Calculations on vanadium replacing Zr in ZrHf2S3Se3 (space group R3) (1/4 substitution) with DFT-HSE06 (remark: doubtful) yield a theoretical largest energy gap near the Fermi level of 0.871 eV.
Calculations on Cl replacing Te (site 7 of 7) in Mo3WSTe7 (space group P1) (1/28 substitution) with DFT-HSE06 yield a theoretical largest energy gap near the Fermi level of 0.897 eV and a theoretical gap between the highest occupied and lowest unoccupied levels of 0.000 eV.
Calculations on Sn2Cd2Ag4Te7Se (space group Cm) (far configuration) with revPBE0 (remark: doubtful: the step to a band edge, which was taken from another method's bands, may not hold here) yield a theoretical largest energy gap near the Fermi level of 1.252 eV and a theoretical gap between the highest occupied and lowest unoccupied levels of 1.252 eV.
Calculations on a neutral Al-on-Sc antisite (site 3 of 3) in Sc3In3AlN7 (space group R3m) (42-atom cell) with DSH yield a theoretical largest energy gap near the Fermi level of 2.649 eV and a theoretical gap between the highest occupied and lowest unoccupied levels of 2.649 eV.
With DFT-r2SCAN, we obtain for ordered Mg0.125Cd0.875Te (space group R3m) a theoretical largest energy gap near the Fermi level of 1.286 eV and a theoretical gap between the highest occupied and lowest unoccupied levels of 1.286 eV.
With DFT-r2SCAN, we obtain for the neutral Zn vacancy in SnZn2Se4 (space group P-42m) (supercell of 28 atoms) a theoretical largest energy gap near the Fermi level of 0.572 eV and a theoretical gap between the highest occupied and lowest unoccupied levels of 0.572 eV.
With DFT-HSE06, we obtain for As replacing S (next to 5 Pb and 1 Sn) in SnPb4S5 (space group C2/m) (1/15 substitution) (remark: doubtful) a theoretical largest energy gap near the Fermi level of 0.286 eV. Experimentally, undoped Pb0.8Sn0.2S (alloy, Pnma) has a band gap of 1.22 eV (295 K, diffuse reflectance).
Calculations on Cd replacing Al in high-temperature hexagonal barium aluminate (1/12 substitution) with GAM yield a theoretical largest energy gap near the Fermi level of 3.441 eV and a theoretical gap between the highest occupied and lowest unoccupied levels of 0.000 eV. In the lab, undoped BaAl2O4 (P63) shows a band gap of 5.8 eV (approximate).